formula, space group, system, theory, result, experimental value
chalcopyrite AgGaTe2, -, -, GGA-PBEsol, lattice constant a 6.272 Å; lattice constant c 12.132 Å, "a = 6.29, c = 11.95 Å (experiment)"
ZrGeO4, I41/a, -, MS2, formation energy -2.7 eV/atom, -
B2 U1, P6/mmm, -, vdW-DF3-opt2, volume 11 Å³/atom, volume 11.28 Å³/atom (diffraction)
P2 S6 Sn1, R3, based on the r²SCAN-rVV10 crystal structure, LC-ωPBE, calculated least direct gap 7.24 eV, -
rock-salt KCl, Fm-3m, -, B3LYP, calculated least direct gap 6.60 eV, "band gap 8.7 eV (rock salt, mostly low-temperature values)"
antifluorite Mg2Pb, -, -, r²SCANh, formation energy -0.2 eV/atom, "formation enthalpy -52.7 kJ/mol (fluorite, 298 K)"
CsCl-type ScAu, -, -, r²SCAN+D4, lattice constant a 3.372 Å, a = 3.369 Å (experimental lattice constant quoted from earlier work)
Cs2CrO4, Pnma, -, optB86b-vdW, lattice constant a 8.404 Å; lattice constant b 6.253 Å; lattice constant c 11.122 Å, "a = 8.363, b = 6.226, c = 11.135 Å (diffraction, on the paper's own axes)"